Computed values

* Al4Co3Pt [P4/mmm]: r²SCAN a 2.802 Å, c-axis length 12.26 Å, ρ_calc 8.277 g/cm³, mean nearest-neighbor separation 2.479 Å, average distance d_avg from Co to the 8 nearest atoms 2.451 Å
* Mo2IrNiGe2 [P-4m2]: MACE-MPA-0 (machine-learned potential) (remark: without LO-TO splitting) highest optical phonon frequency at Γ 245 cm⁻¹
* TaYN2O [Pmc2_1], (010) surface plane, thickness t = 6.1 Å: GGA-PBEsol surface formation energy 0.75 J/m²
* MgLaPd2Al [P4/nmm], (100) surface, 8.5 Å film: HISS calculated energy gap 0.00 eV
* GaAl3N2P2 [P3m1], In substituting for Ga, 1 in 4: PET-MAD-S 1.6 (machine-learned potential) substitution energy 0.49 eV
* ZrSHBr [R3m], sheet, 1 layer: r2SCAN+D3(BJ)-ATM E_f -1.45 eV atom⁻¹
* BiAg3Te4 [C2/m], neutral Ag_Te defect (next to 5 Ag and 1 Bi), pure-element reservoirs, 24-atom supercell: OFR2 (remark: doubtful: it includes the strain energy of another functional's geometry) defect formation energy 1.25 eV
* PdScP [Pnma], (001) surface plane, thickness t = 11.2 Å: r²SCAN surface formation energy 1.88 J/m²
* Mo2NbTa [Cmm2], (010) surface plane, thickness t = 4.6 Å: BEEF-vdW work function 4.71 eV
* Pd5Se4 [P2_1/c]: HSE electronic density of states near the Fermi level (within about 0.4 eV) 0.329 states/eV per atom
* Zn3Mg4 [P6/mmm], In_Mg defect (14-fold site), sublattice concentration 1/24: GGA-PBEsol substitution energy 0.14 eV
* Sn6Au3Pd [P3m1]: PET-OMat-S (machine-learned potential) K0 67 GPa
* Hg2MgS3 [Imm2], In_Hg defect, sublattice concentration 1/10: r²SCAN a 4.164 Å, unit-cell parameter b 12.42 Å, c-axis length 5.823 Å, average distance from the impurity site to the 4 nearest atoms 2.500 Å, volume change per atom 1.147 %
* PtNa2I6 [R-3]: LDA (VWN) calculated lowest direct band-gap energy E_dir 1.206 eV
* zinc-blende CdS [F-43m]: HSE isotropic shear modulus μ (Hill approximation) 18.82 GPa, Young's modulus E in the Hill approximation 51.07 GPa, c11 73.49 GPa, c12 52.44 GPa, c44 27.77 GPa, polycrystalline Poisson's ratio ν (Hill average) 0.357; vs experiment: CdS (P63mc): Young's modulus = 45 GPa, Poisson's ratio = 0.364 (isotropic average of measured elastic constants); CdS (hexagonal, P63mc): shear modulus = 15 GPa (293 K, polycrystal average from single-crystal data)
* Ga3Cu4ScO8 [P2/m], Cd_Ga defect (site 3 of 3), sublattice concentration 1/6: HSE (remark: doubtful: it includes the strain energy of another functional's geometry) substitution energy 3.59 eV
* CoRu4Hf5 [P4/mmm], (110) surface plane, thickness t = 4.5 Å: HSE work function 4.11 eV
* ZnBaGe3 [I4mm]: r²SCAN electronic density of states near the Fermi level (within about 0.4 eV) 0.294 states/eV per atom
* Pd9VNb2 [P4/mmm], Mo_Nb defect, sublattice concentration 1/4: r²SCAN net spin magnetisation per cell 7.766 μ_B, maximum local spin moment 2.310 μ_B
* monoclinic ZrO2 [P21/c], (001) surface, 5.2 Å film: r²SCAN ionisation energy 7.41 eV
* scrutinyite-type SnO2: GW (G0W0 from r2SCAN) calculated energy gap 3.31 eV; vs experiment: SnO2 (Pbcn): band gap = 3.74 eV (film, optical transmission)
* Co2RhNb2 [P4/mbm]: HSE calculated energy gap 0.00 eV
* TiBaO3 [Amm2], Gd_Ti defect, sublattice concentration 1/8: SevenNet-l3i5 (machine-learned potential) substitution energy 1.43 eV
* Ga3Ba2Ge [P6/mmm]: GGA-PBEsol K0 44 GPa
* TiTaIn2 [P4/mmm]: SevenNet-0 (machine-learned potential) (remark: without LO-TO splitting) highest optical phonon frequency at Γ 197 cm⁻¹
* HfMoSi4 [P4/mmm]: MACE-MPA-0 (machine-learned potential) E_f -0.46 eV atom⁻¹
* AgYSr2Se4 [P2/m], neutral V_Y defect, pure-element reservoirs, 32-atom supercell: HSE (remark: doubtful: it includes the strain energy of another functional's geometry) defect formation energy 8.72 eV
* GaYI [P-3m1], two-dimensional structure, number of layers: 2: rVV10 work function 4.26 eV
* AlTa2 [I4_1/amd], neutral V_Ta defect (next to 4 Al and 8 Ta), 24-atom host supercell: BEEF-vdW electronic density of states near the Fermi level (within about 0.4 eV) 0.601 states/eV per atom
* ReMg7C12 [C2/m], closely spaced impurity pair: GGA-PBEsol defect–defect interaction energy (negative if attractive) -0.705 eV
* Sc3Ru2Co [P4/mmm], (110) surface, 8.9 Å film: r²SCAN work function 4.03 eV
* Al2BiTiO6 [R3], neutral V_O defect (site 2 of 2), 40-atom host supercell: BEEF-vdW electronic density of states near the Fermi level (within about 0.4 eV) 0.204 states/eV per atom, spin polarization around the Fermi energy 92.87 %, net spin magnetisation per cell 4 μ_B, maximum local spin moment 0.876 μ_B